At the PBEsol level, Cd3HgS2Se2 (Pmm2) shows a calculated band gap of 0.26 eV. According to HSE06, HfSnO₄ (#65) (external pressure of 3 GPa) has a calculated band gap of 4.28 eV. At the HSE06+D3(BJ) level, 2H-TaSe2 (P63/mmc) (+0.8% uniaxial strain along [1-100]) shows a calculated band gap of 0.00 eV. Measurements on unstrained TaSe2 (P63/mmc) find a band gap of 0 eV (a metal, no gap). At the HSE06 level, ZnS (#156) shows a calculated band gap of 3.30 eV. In experiments on ZnS (phase not stated), the band gap is 3.54 eV (298 K). At the MN15-L level, BiCuSeO (#129) (-0.75% equibiaxial strain in (001)) shows a calculated band gap of 0.79 eV. Measurements on unstrained BiCuSeO (ZrCuSiAs type, P4/nmm) find a band gap of 0.8 eV. At the evGW@r2SCAN level, Zn₂PbSeS₃ (#8) shows a calculated band gap of 1.72 eV. At the HSE06 level, BeMg2ZnTe4 (P-42m) shows a calculated band gap of 2.74 eV. At the HSE06 level, SrSn₂Bi (#123) shows a calculated band gap of 0.00 eV. According to PBEsol+DMFT, hexagonal InFeO₃ (external pressure of 9 GPa) (remark: not the ground state) has a calculated band gap of 2.79 eV. At the PBEsol level, layered perovskite NaLaTiO₄ shows a calculated band gap of 2.54 eV. According to HSE06, Mg₄ZnS₃Se₂ (#160) (biaxially strained by +1% in the (0001) plane, cell otherwise fixed) has a calculated band gap of 3.19 eV. At the r2SCAN level, Na₂AgSn (#216) shows a calculated band gap of 0.00 eV. At the r2SCAN0 level, HgSc2Se2Te2 (C2) (-1.5% biaxial strain in the (001) plane) shows a calculated band gap of 2.56 eV. According to HSE06, MgZn₄SSe₄ (#119) (uniaxial strain ∥ [001]: -2%) has a calculated band gap of 2.67 eV. At the PBE0 level, YInSe₃ (#156) shows a calculated band gap of 2.15 eV. According to HSE12, TaMoZn4 (F-43m) has a calculated band gap of 0.00 eV. At the GW (G0W0 from HSE06) level, Cs₅AuO₂S (#123) shows a calculated band gap of 2.49 eV. At the HSE06 level, Ba₄MgTe₅ (#166) shows a calculated band gap of 2.15 eV. According to DD-r2SCANH, In₃Al₂P₄Sb (#44) (uniaxial strain ∥ [100]: -0.8%) has a calculated band gap of 1.35 eV. According to HSE06, In2B2N2SbAs (Cm) has a calculated band gap of 0.00 eV. At the r2SCAN0 level, GaAs (#136) (biaxially strained by +3.6% in the (001) plane, cell otherwise fixed) shows a calculated band gap of 1.59 eV. In the lab, unstrained GaAs (zincblende, F-43m) shows a band gap of 1.42 eV (298 K). According to PBEsol, Ge₂SnTe₃S (#8) has a calculated band gap of 0.00 eV. According to HSE06, MgWO4 (I41/a) has a calculated band gap of 4.07 eV. Experiment gives MgWO4 (wolframite, monoclinic, P2/c) a band gap of 4.06 eV. According to HSE06, CaHfN₂ (#141) has a calculated band gap of 1.04 eV.